α-Zr (P63/mmc) / DFT-r2SCAN / relative volume increase due to zero-point motion: 0.20 % of volume / equilibrium volume at room temperature: 23.64 Å^3/atom / density at room temperature: 6.41 g/cm^3 / bulk modulus without zero-point or thermal effects: 95 GPa / volumetric elastic modulus at 0 K: 94 GPa / volumetric elastic modulus at room temperature: 93 GPa; vs experiment: volume 23.28 Å³/atom (diffraction), density 6.506 g/cm³ (at STP), bulk modulus 95.3 GPa (polycrystal, ultrasonic interferometry)
Cs2S (P63/mmc) / r²SCAN+rVV10 (remark: has imaginary modes; without LO-TO splitting) / highest Γ-point phonon frequency: 159 1/cm
CdMg2O3 (P-3m1), electrons in the conduction band / HSE06+SOC / highest power factor normalised by the relaxation time at room temperature: 2.3 ×10¹⁰ W/(m K² s) / highest power factor normalised by the relaxation time at 600 K: 6.4 ×10¹⁰ W/(m K² s) / highest power factor normalised by the relaxation time at 900 K: 11 ×10¹⁰ W/(m K² s)
PdCdF6 (R-3), valence-band holes / HSE06+SOC / highest power factor normalised by the relaxation time at room temperature: 20 ×10¹⁰ W/(m K² s) / highest power factor normalised by the relaxation time at 600 K: 19 ×10¹⁰ W/(m K² s) / highest power factor normalised by the relaxation time at 900 K: 17 ×10¹⁰ W/(m K² s)